With PBEsol, we obtain for ordered Sc0.5In0.5N (R-3m) (-1.2% biaxial strain in the (10-10) plane) a polycrystalline longitudinal sound velocity of 7.402 km/s, a transverse wave speed cT in a polycrystalline solid of 4.196 km/s and a Debye temperature from elastic wave velocities of 612.6 K.
Calculations on PdRh (P4/mmm) with PBEsol yield a polycrystalline longitudinal sound velocity of 5.599 km/s, a transverse wave speed cT in a polycrystalline solid of 2.894 km/s and a Debye temperature from elastic wave velocities of 399.7 K.
With PBEsol, we obtain for Al2 Be1 Rh3 (P-3m1) a polycrystalline longitudinal sound velocity of 6.702 km/s, a transverse wave speed cT in a polycrystalline solid of 3.779 km/s and a Debye temperature from elastic wave velocities of 542.3 K.
With PBEsol, we obtain for La1 Pb3 (Pm-3m) a polycrystalline longitudinal sound velocity of 2.858 km/s, a transverse wave speed cT in a polycrystalline solid of 1.517 km/s and a Debye temperature from elastic wave velocities of 164.2 K.
Calculations on cadmium telluride (+2% biaxial strain in the (001) plane) with PBEsol yield a polycrystalline longitudinal sound velocity of 3.164 km/s, a transverse wave speed cT in a polycrystalline solid of 1.563 km/s and a Debye temperature from elastic wave velocities of 160.3 K. Experiment gives unstrained CdTe (F-43m) a longitudinal speed of sound of 3.08 km/s and a Debye temperature of 162 K. Experiment gives unstrained CdTe (zincblende, F-43m) a transverse speed of sound of 1.7 km/s (300 K).
Calculations on B6 Hf2 Y1 (R-3m) with PBEsol yield a polycrystalline longitudinal sound velocity of 7.655 km/s, a transverse wave speed cT in a polycrystalline solid of 4.983 km/s and a Debye temperature from elastic wave velocities of 746.3 K.
Calculations on cobalt antimony sulfide (P213) with PET-OMAD-S (machine-learned potential) yield a polycrystalline longitudinal sound velocity of 5.728 km/s, a transverse wave speed cT in a polycrystalline solid of 3.422 km/s and a Debye temperature from elastic wave velocities of 448.2 K. Experiment gives CoSbS (orthorhombic Pbca) a Debye temperature of 426 K (single crystal, calorimetric, heat capacity). Experiment gives CoSbS (phase not stated) a longitudinal speed of sound of 5878 m/s (ultrasonic) and a transverse speed of sound of 3.542 km/s (ultrasonic).
Calculations on aluminum nitride (+1.2% uniaxial strain along [1-100]) with PBEsol yield a polycrystalline longitudinal sound velocity of 10.48 km/s, a transverse wave speed cT in a polycrystalline solid of 6.061 km/s and a Debye temperature from elastic wave velocities of 913.6 K. When unstrained AlN (P63mc) is measured, the longitudinal speed of sound is 10.45 km/s (ceramic, sintered, 1-2% porosity, typical value) and the transverse speed of sound is 6.396 km/s (single crystal, average of measured single-crystal elastic constants). When unstrained AlN (wurtzite, P63mc) is measured, the Debye temperature is 1150 K.
With PBEsol, we obtain for 2H-silver (started as hcp) a polycrystalline longitudinal sound velocity of 3.909 km/s, a transverse wave speed cT in a polycrystalline solid of 1.817 km/s and a Debye temperature from elastic wave velocities of 238.4 K. In the lab, Ag (Fm-3m) shows a longitudinal speed of sound of 3.7 km/s and a transverse speed of sound of 1.656 km/s (298 K, quasi-isotropic). In the lab, Ag (fcc, Fm-3m) shows a Debye temperature of 225 K.